PdNb$_2$Se$_6$ (C2/m), on the lattice of PdNb2S6; HSE06; average DOS within approximately ±0.2 eV of the Fermi level 0.133 states/eV per atom
Ta$_8$Si$_3$C (P$\bar{3}$m1); r2SCAN; average DOS within approximately ±0.4 eV of the Fermi level 0.449 states/eV per atom; highest zone-center phonon frequency of the computed cell 518.9 cm⁻¹; mixing energy relative to Ta$_2$C and Ta$_2$Si in the P$\bar{3}$m1 structure 140.0 meV atom⁻¹
La$_3$PSe$_2$ (C2/m); PBEsol; average volume per atom 27.1 Å³ per atom
Ge2Y2S5 (P-3m1); rVV10; heat of formation -1.37 eV/atom
α-PbO2-type GeO$_2$, +3.6% shear strain between [001] and [010]; PET-OMAD-S (machine-learned potential) (remark: without LO-TO splitting); highest-frequency Γ mode without LO–TO splitting 782 cm⁻¹ [measured: unstrained GeO2 (rutile, P42/mnm): highest zone-centre phonon 870 cm⁻¹ (single crystal, nonpolarized backscattering Raman)]
NaNCO (R3m), at 2.5 GPa; LDA; harmonic average of the effective mass of holes over crystal directions 2.122 m₀
ReMo$_2$S$_3$Se$_2$Te (Cm); r²SCAN+D3(BJ); average DOS within approximately ±0.4 eV of the Fermi level 0.527 states/eV per atom; highest zone-center phonon frequency of the computed cell 403.3 cm⁻¹
NaLiTeO$_4$ (I$\bar{4}$), +2.4% uniaxial strain along [110]; HSE06; calculated minimum direct band gap 5.020 eV; strain energy 0.690 meV atom⁻¹; applied uniaxial stress (σ > 0 for tension) 0.571 GPa
Sr$_4$NiPtCu$_2$P$_4$ (Imm2), +1% biaxial strain in the (001) plane; PBEsol; frequency of the lowest Γ-point optical mode (negative values denote imaginary frequencies) 75.58 cm⁻¹
MnWF6 (R-3); HSE06; heat of formation -2.68 eV/atom
CdZn$_2$PBr$_3$ (Pm); optPBE-vdW; average volume per atom 28.7 Å³ per atom
L12 TiPd$_3$ (Pm$\bar{3}$m), +2% biaxial strain in the (001) plane, other dimensions held; PBEsol; average DOS within approximately ±0.2 eV of the Fermi level 0.625 states/eV per atom; Fermi velocity averaged over the Fermi surface 1.936 10⁵ m/s; strain energy 15.61 meV atom⁻¹; direction-averaged in-plane stress σ$_{ip}$ (positive for tension) 8.219 GPa
ScY$_3$Ag$_2$ (P4/mmm); PBEsol; B$_0$ 62 GPa
CuBC$_4$N$_4$ (P$\bar{4}$3m), -2.4% biaxial strain in the (111) plane; r2SCAN; average volume per atom 15.4 Å³ per atom
HfSn$_2$Te$_6$ (P$\bar{3}$m1), +2% biaxial strain in the (0001) plane, other dimensions held; LDA; average DOS within approximately ±0.2 eV of the Fermi level 0.386 states/eV per atom
vacancy-ordered double perovskite Rb$_2$SnCl$_6$ (Fm$\bar{3}$m); r2SCAN; heat of formation -1.76 eV/atom [measured: formation enthalpy -1529 kJ/mol (single crystal, 298 K)]